{"compound": "Sn2GeSi", "space_group": "P-4m2", "system": "+1.2% biaxial strain in the (001) plane", "method": "GFN1-xTB (tight binding)", "average volume per atom [Å³/atom]": 28.2}
{"compound": "MgO", "space_group": "Fm-3m", "system": "+1% biaxial strain in the (111) plane", "method": "DFT (PBE)", "average volume per atom [Å³/atom]": 9.8, "experimental value": "unstrained MgO (Fm-3m): volume 9.34 Å³/atom (296 K, diffraction)"}